{"compound": "TcMo₃V₄", "space_group": "#139", "method": "r²SCAN", "volume [Å³ per atom]": 14}
{"compound": "thorium monosilicide", "space_group": "#63", "experiment": "ThSi (Pnma): volume = 24.08 Å³/atom (diffraction)", "method": "r2SCAN+rVV10", "volume [Å³ per atom]": 24}
{"compound": "Hg₂GeTe₂Se₂", "space_group": "#5", "method": "HSE", "computed least direct gap [eV]": 0.73}
{"compound": "NaLi2BO3", "space_group": "P21/m", "method": "r²SCAN", "formation energy [eV per atom]": -2.3}
{"compound": "Bi₂Zr₁₀CaSrN₅", "space_group": "#115", "method": "r²SCAN", "shear modulus [GPa]": 53, "Young's modulus [GPa]": 135}
{"compound": "WNb₁₅C₁₆", "space_group": "#229", "system": "dilute limit of W doping", "method": "r²SCAN", "heat of solution of the dopant [eV]": 0.46, "heat of solution of the dopant at saturation [eV]": 0.81, "change of volume by one atom of the dopant [Å³]": -2.0, "binding energy of the dopant with a vacancy [eV]": 0.19}
{"compound": "(001) Al₂Sc₂S₂F₇ surface", "space_group": "#139", "method": "r²SCAN", "surface energy [J/m²]": 0.7}
{"compound": "BiY₂Sb", "space_group": "#123", "method": "r²SCAN", "density [g/cm³]": 6.87, "energy above competing phases [meV/atom]": 4, "cohesive energy [eV/atom]": 4.53, "states at Fermi level [per eV per atom]": 0.11}
{"compound": "MoTiN₂", "space_group": "#44", "system": "Hᵢ", "method": "r²SCAN", "binding energy of one added H atom [eV]": -0.81, "volume that one added H atom takes up [Å³]": 2.0, "change of the cell's net moment with one H atom added [μB]": 0.00}
{"compound": "Ba4HfBi4", "space_group": "P-43n", "method": "r2SCAN+rVV10", "shear modulus [GPa]": 15, "Young's modulus [GPa]": 38}
{"compound": "(310) Ti₁₆N₁₇ surface", "space_group": "#87", "method": "r2SCAN+rVV10", "surface energy [J/m²]": 2.0}
{"compound": "Al₃GaTe₆", "space_group": "#1", "method": "r2SCAN+rVV10", "formation energy [eV per atom]": -0.5}
{"compound": "YAgO2", "space_group": "R-3m", "method": "an optimally tuned hybrid with spin-orbit coupling", "computed band gap [eV]": 4.4}
{"compound": "TeO3", "space_group": "Pnma", "experiment": "TeO3 (R-3c): formation enthalpy = -348 kJ/mol (298 K)", "method": "HSE", "formation energy [eV per atom]": -0.8}
{"compound": "PtY₂LuC", "space_group": "#12", "method": "r²SCAN", "formation energy [eV per atom]": -0.8}
{"compound": "vanadium tetrafluoride", "space_group": "#14", "method": "r2SCAN+U+rVV10", "bulk modulus [GPa]": 29}